Within PBEsol, orthorhombic ordered WTiSi$_{1.5}$Ge$_{0.5}$ in Pmm2 (biaxially strained by +1% in the (010) plane) is found to have a mean atomic volume of 14.8 Å^3/atom. Within revTPSS, a two-dimensional (2D) nanosheet of ZrPtSe$_2$Te$_2$ (biaxially strained in plane by +3%) (remark: doubtful) is found to have an E$_{vac}$ − E$_{CBM}$ of 4.57 eV. Within PBE, trigonal Ga$_2$CS in P3m1 is found to have a ΔH$_f$ of -0.03 eV atom⁻¹. Within MS2, wurtzite silicon carbide is found to have a mean atomic volume of 10.4 Å^3/atom. When it is measured, the volume is 10.34 Å³/atom (diffraction).